Calculated properties

Sc5SbS4 (space group Immm)
functional: r²SCAN+rVV10
volume: 19.1 Å³/atom

Al<sub>2</sub>GeTe (space group Pna2<sub>1</sub>)
functional: hybrid DFT (HSE06)
volume: 26.8 Å³/atom

Ga<sub>36</sub>MgN<sub>36</sub> (space group P3m1), NSP calculation
functional: DFT (r2SCAN)
volume: 11.5 Å³/atom

NiTi<sub>4</sub>Sb<sub>2</sub> (space group I4/mcm)
functional: DFT (r2SCAN)
volume: 18.5 Å³/atom

LiPt (space group P-6m2)
functional: DFT (r2SCAN)
volume: 13.6 Å³/atom
lab value: volume 13.62 Å³/atom (diffraction)

NbAcO<sub>4</sub> (space group Cmc2<sub>1</sub>)
functional: DFT (r2SCAN)
volume: 14.2 Å³/atom

Fe<sub>2</sub>CuLi<sub>3</sub>O<sub>6</sub> (space group C2/m)
functional: DFT (r2SCAN)
volume: 8.9 Å³/atom

MnCu<sub>2</sub>SiSe<sub>4</sub> (space group Pmn2<sub>1</sub>)
functional: r²SCAN+rVV10
volume: 21.4 Å³/atom

colquiriite-type GaCaLiF<sub>6</sub>
functional: hybrid DFT (HSE06)
volume: 12.3 Å³/atom

CrNb<sub>8</sub>Lu<sub>7</sub>C<sub>16</sub> (space group P-1)
functional: DFT (r2SCAN)
volume: 12.3 Å³/atom

BiLa<sub>3</sub>O<sub>7</sub> (space group Cmcm)
functional: hybrid DFT (HSE06)
volume: 15.8 Å³/atom

CoYGe (space group Pnma)
functional: DFT (r2SCAN)
volume: 17.9 Å³/atom

AgCs<sub>3</sub>Te<sub>2</sub> (space group R-3c)
functional: r²SCAN+rVV10
volume: 51.7 Å³/atom

CaCu5-type Co<sub>5</sub>Th
functional: DFT (r2SCAN)
volume: 14.1 Å³/atom
lab value: volume 14.43 Å³/atom (diffraction)

Ga<sub>2</sub>Ge<sub>2</sub>O<sub>7</sub> (space group P2<sub>1</sub>/c)
functional: hybrid DFT (HSE06)
volume: 12.0 Å³/atom

Ti<sub>3</sub>NiBi<sub>2</sub>Pb<sub>2</sub>O<sub>12</sub> (space group P1)
functional: r²SCAN+U+rVV10
volume: 12.5 Å³/atom